Computed values

- ordered Ge0.75Si0.25 in C2, neutral Si_Ge (site 5 of 5), 24-atom cell: GFN1-xTB (tight binding) computed width of the largest electronic gap close to EF 0.636 eV, computed HOMO-LUMO energy gap ΔEHL 0.636 eV
- kesterite Cu2ZnSnSe4 in I-4: PBEsol computed width of the largest electronic gap close to EF 0.218 eV; vs experiment: band gap = 1.0 eV (direct)
- Li2SrAsH in Cmcm: r2SCAN+rVV10 computed width of the largest electronic gap close to EF 1.607 eV, computed HOMO-LUMO energy gap ΔEHL 1.607 eV
- Cd2Zn4S3Se3 in P3m1, Te_S (site 1 of 3), 1 in 12: HSE06 computed width of the largest electronic gap close to EF 1.748 eV, computed HOMO-LUMO energy gap ΔEHL 1.748 eV
- NaBa3TaO6 in R-3c, Hf_Ta, 1 in 4: r²SCAN computed width of the largest electronic gap close to EF 3.972 eV, computed HOMO-LUMO energy gap ΔEHL 0.000 eV
- Cd2Zn4S5Se in Pm, Hg_Cd (next to 4 S), 1 in 4: PBEsol computed width of the largest electronic gap close to EF 1.222 eV, computed HOMO-LUMO energy gap ΔEHL 1.222 eV
- InGa5AsSb5 in P2: B1WC computed width of the largest electronic gap close to EF 0.479 eV, computed HOMO-LUMO energy gap ΔEHL 0.479 eV
- CsCaN3O6 in R3: HISS+SOC computed width of the largest electronic gap close to EF 5.794 eV, computed HOMO-LUMO energy gap ΔEHL 5.794 eV
- rutile TiO2 in P4_2/mnm, Br_O, 12.5% Br: HSE06 (remark: doubtful) computed width of the largest electronic gap close to EF 1.009 eV; vs experiment: undoped TiO2 (rutile, P42/mnm): band gap = 3.0 eV
- Ga4N3P in Pmn2_1: DSH computed width of the largest electronic gap close to EF 2.692 eV, computed HOMO-LUMO energy gap ΔEHL 2.692 eV
- LuSBr in Pmmn, P_S, 1 in 8: BEEF-vdW computed width of the largest electronic gap close to EF 1.960 eV, computed HOMO-LUMO energy gap ΔEHL 0.406 eV
- HgC4N2H4Br2 in C2/m: vdW-DF-cx computed width of the largest electronic gap close to EF 2.246 eV, computed HOMO-LUMO energy gap ΔEHL 2.246 eV
- WMo3Se6Te2 in Cm, neutral V_Se (site 6 of 6), 24-atom cell: B3PW91 computed width of the largest electronic gap close to EF 1.169 eV, computed HOMO-LUMO energy gap ΔEHL 1.169 eV
- RuAl2 in I4/mmm, Na_Ru, 1 in 9: HSE06 computed width of the largest electronic gap close to EF 0.334 eV, computed HOMO-LUMO energy gap ΔEHL 0.000 eV; vs experiment: undoped RuAl2 (Fddd): band gap = 0.3 eV (polycrystal, 95% dense, Arrhenius fit of resistivity above 500 K)
- ScZnGaO4 in R3m, N substituting for O (next to 3 Sc and 1 Zn), 1 in 16: PBEsol computed width of the largest electronic gap close to EF 1.921 eV, computed HOMO-LUMO energy gap ΔEHL 0.000 eV
- CdSnP2 chalcopyrite, Ga_Sn, 1 in 10: HSE06 computed width of the largest electronic gap close to EF 1.201 eV, computed HOMO-LUMO energy gap ΔEHL 0.000 eV; vs experiment: undoped CdSnP2 (I-42d): band gap = 1.17 eV
- cubic Sc2O3 in Ia-3: LDA computed width of the largest electronic gap close to EF 3.784 eV, computed HOMO-LUMO energy gap ΔEHL 3.784 eV; vs experiment: band gap = 5.7 eV
- post-titanite CaGe2O5, Se_Ge (6-fold site), 1 in 8: HSE06 computed width of the largest electronic gap close to EF 3.710 eV, computed HOMO-LUMO energy gap ΔEHL 3.710 eV
- wurtzite CdTe, S_Te, 1 in 18: HSE06 computed width of the largest electronic gap close to EF 1.496 eV, computed HOMO-LUMO energy gap ΔEHL 1.496 eV; vs experiment: CdTe (P63mc): band gap = 1.47 eV (film, UV-Vis absorption)
- Cs2H2SSe in P1, neutral V_H (next to 1 S), 36-atom cell: HSE06 computed width of the largest electronic gap close to EF 2.364 eV, computed HOMO-LUMO energy gap ΔEHL 1.483 eV, net μ_spin per cell 1 μ_B
- In5Ga2P6As in R3m: revPBE0 computed width of the largest electronic gap close to EF 1.740 eV, computed HOMO-LUMO energy gap ΔEHL 1.740 eV
- Sr3CaHf4O12 in Pm, Cl_O (site 2 of 8), 1 in 24: HSE06 computed width of the largest electronic gap close to EF 5.774 eV, computed HOMO-LUMO energy gap ΔEHL 0.000 eV
- trirutile ZnTa2O6: DD-r2SCANH computed width of the largest electronic gap close to EF 5.116 eV, computed HOMO-LUMO energy gap ΔEHL 5.116 eV; vs experiment: ZnTa2O6 (Pbcn): band gap = 4.36 eV
- MgCd4Zn3S8 in Cm: SCAN0 computed width of the largest electronic gap close to EF 3.547 eV, computed HOMO-LUMO energy gap ΔEHL 3.547 eV